Simulation summary

GAM predicts that TiNbMoAl in P4mm has a volume of 16.4 Å³ per atom.
DFT (PBEsol) gives Zn<sub>2</sub>Si in R-3m (remark: without LO-TO splitting) a highest Γ-point phonon frequency of 387 1/cm.
DFT (PBEsol) gives Y<sub>3</sub>PS<sub>2</sub> in P-3m1 a B<sub>0</sub> of 98 GPa.
optB86b-vdW gives BaLu2Se3 in P-3m1 a volume of 25.5 Å³ per atom.
r2SCAN meta-GGA predicts that MoAu5 in Cmmm (remark: not the ground state) has a volume of 17.6 Å³ per atom.
sX-LDA predicts that B<sub>2</sub>AsSb in R3m (under biaxial strain of +2.4% in the (0001) plane) has a calculated E<sub>gap</sub> of 1.06 eV.
DFT (PBEsol) predicts that Cd<sub>2</sub>GaBiO<sub>6</sub> in R3 has a B<sub>0</sub> of 146 GPa.
BLYP gives PtPd<sub>3</sub>Ge<sub>2</sub>Si<sub>2</sub> in Amm2 (with the lattice vectors of PtNi<sub>3</sub>Ge<sub>2</sub>Si<sub>2</sub>) an average DOS within approximately ±0.2 eV of the Fermi level of 0.190 states/eV per atom.
r2SCAN meta-GGA predicts that Ti<sub>5</sub>ZnAl<sub>4</sub> in P4/mmm has a volume of 15.9 Å³ per atom.
SevenNet-0 (machine-learned potential) predicts that Ba4SrTe5 in R-3m (+3.6% uniaxial strain along [0001], other dimensions held) has an E(ε) − E(0) of 6.415 meV/atom and a stress along the uniaxial loading direction (positive for tension) of 1.344 GPa.
DFT (PBEsol) gives VB<sub>3</sub> in R-3m (with the lattice vectors of WB<sub>3</sub>) a lowest zone-center optical phonon frequency (negative if imaginary) of 238.0 1/cm.
PET-MAD-S 1.6+D3(BJ) (machine-learned potential) gives monoclinic ordered SiS0.5Te0.5Se in Cm a lowest zone-center optical phonon frequency (negative if imaginary) of 49.54 1/cm.
optB86b-vdW predicts that Be<sub>2</sub>Hg<sub>2</sub>STe<sub>3</sub> in Pmm2 (under biaxial strain of -3% in the (001) plane) has a volume of 25.5 Å³ per atom.
HSE06 hybrid DFT gives ordered Hg<sub>0.6</sub>Zn<sub>0.4</sub>Te in I-4m2 (uniaxial strain ∥ [001]: +2.4%) a calculated direct gap E<sub>g</sub>,dir of 0.590 eV, an E(ε) − E(0) of 1.901 meV/atom and a stress along the uniaxial loading direction (positive for tension) of 0.796 GPa.
optB88-vdW predicts that 3R-AgInO<sub>2</sub> has a calculated direct gap E<sub>g</sub>,dir of 0.972 eV. In experiments on AgInO2 (R-3m), the smallest direct gap is 3.0 eV (3-layer polytype, powder, diffuse reflectance).
HSE06 hybrid DFT gives Hg3STe2 in C2 a highest Γ-point phonon frequency of the simulation cell of 334.0 1/cm.